Simulation summary

B2 TiRu (Pm-3m), +2.4% uniaxial strain along [110], other dimensions held | DFT-PBE | density of states within about 0.2 eV of the Fermi level: 0.259 states/eV per atom | mean Fermi velocity: 6.840 10⁵ m/s | energy relative to the unstrained cell: 7.929 meV/atom | uniaxial stress, positive in tension: 7.837 GPa
PdSe2 (P-3m1), on the lattice of PdTe2 | rev-vdW-DF2 | density of states within about 0.2 eV of the Fermi level: 0.463 states/eV per atom | mean Fermi velocity: 3.828 10⁵ m/s | Drude plasma energy (mean over directions): 3.118 eV | Drude plasma energy (in the basal plane): 3.275 eV | Drude plasma energy (along c): 2.775 eV | resistivity times mean free path, ρλ (mean over directions): 21.60 10⁻¹⁶ Ω m²
W2Co (Fmmm), on the lattice of Fe2Co | optB86b-vdW | density of states within about 0.2 eV of the Fermi level: 0.733 states/eV per atom | mean Fermi velocity: 4.789 10⁵ m/s
Cu3Au3Sn2 (P-6m2) | DFT-PBEsol | density of states within about 0.2 eV of the Fermi level: 0.268 states/eV per atom
ordered MnS0.5Se0.5 (P-6m2), at 10 GPa | DFT-PBE (remark: doubtful) | density of states within about 0.2 eV of the Fermi level: 0.325 states/eV per atom
LaIn2 (Imma) | DFT-PBEsol | density of states within about 0.2 eV of the Fermi level: 0.739 states/eV per atom | melting point: 1224 K; vs measured: LaIn2 (phase not stated): melting point = 1153 °C (incongruent, peritectic)
ordered ZrS0.5Se0.5Te (P3m1), +6.75% shear strain between [11-20] and [1-100] | DFT (LDA) | density of states within about 0.2 eV of the Fermi level: 0.222 states/eV per atom | energy relative to the unstrained cell: 13.07 meV/atom | shear stress: 2.394 GPa
Cu3Zn2O5 (R-3m) | DFT-PBEsol | density of states within about 0.2 eV of the Fermi level: 0.586 states/eV per atom | spin polarisation near the Fermi level: -45.07 % | largest spin moment on one atom: 0.517 μB
WHfTe4 (P3m1) | optB86b-vdW | density of states within about 0.2 eV of the Fermi level: 0.338 states/eV per atom
moncheite (PtTe2) | PBE+SOC | density of states within about 0.2 eV of the Fermi level: 0.430 states/eV per atom | mean Fermi velocity: 5.003 10⁵ m/s
VAlB4 (Pmmm) | revPBE | density of states within about 0.2 eV of the Fermi level: 0.326 states/eV per atom
ordered Sn0.875Si0.125 (Cm), +1.5% biaxial strain in the (001) plane | r2SCAN+D3(BJ) | density of states within about 0.2 eV of the Fermi level: 0.049 states/eV per atom
ZrTi2N3 (Immm) | DFT-PBEsol | density of states within about 0.2 eV of the Fermi level: 0.400 states/eV per atom
LiMgGa2Ge2 (P3m1), +6.75% shear strain between [0001] and [1-100] | DFT-PBE | density of states within about 0.2 eV of the Fermi level: 0.295 states/eV per atom
MgCuPBr (P4/mmm) | DFT-PBE | density of states within about 0.2 eV of the Fermi level: 0.624 states/eV per atom | mean Fermi velocity: 4.125 10⁵ m/s
SnAl7 (P4/mmm) | optB86b-vdW (remark: doubtful) | density of states within about 0.2 eV of the Fermi level: 0.394 states/eV per atom
Nb2As3 (C2/m) | DFT-PBEsol (remark: doubtful: the average over energy may be far from the value at the Fermi level itself, and can even change the other way) | density of states within about 0.2 eV of the Fermi level: 0.433 states/eV per atom
ordered Nb0.5Ta0.5Mo (Fm-3m) | DFT-PBE | density of states within about 0.2 eV of the Fermi level: 0.586 states/eV per atom | mean Fermi velocity: 8.068 10⁵ m/s
CSi2 (P-3m1) | DFT-PBEsol | density of states within about 0.2 eV of the Fermi level: 0.217 states/eV per atom
Hf2Si (R-3m) | DFT-PBE | density of states within about 0.2 eV of the Fermi level: 0.414 states/eV per atom | mean Fermi velocity: 3.109 10⁵ m/s | shear modulus (Hill average): 36.50 GPa | Young's modulus (Hill average): 98.33 GPa | elastic constant C11: 127.0 GPa | elastic constant C12: 94.52 GPa
ScBN2 (Pmm2), on the lattice of GaBN2 | r2SCAN+rVV10 | density of states within about 0.2 eV of the Fermi level: 0.117 states/eV per atom
TaPtSe4 (P2/m), at 6 GPa | DFT-PBEsol | density of states within about 0.2 eV of the Fermi level: 0.591 states/eV per atom
ScS (Fm-3m), on the lattice of LaS | DFT-PBE | density of states within about 0.2 eV of the Fermi level: 0.988 states/eV per atom | mean Fermi velocity: 4.295 10⁵ m/s | Drude plasma energy (mean over directions): 4.522 eV | resistivity times mean free path, ρλ (mean over directions): 11.17 10⁻¹⁶ Ω m²
D03-ordered Fe3Al | DFT-r2SCAN | density of states within about 0.2 eV of the Fermi level: 0.953 states/eV per atom | mean Fermi velocity: 3.033 10⁵ m/s | spin polarisation near the Fermi level: -64.81 % | largest spin moment on one atom: 2.606 μB; vs measured: ordered moment = 1.5 μB (for Fe)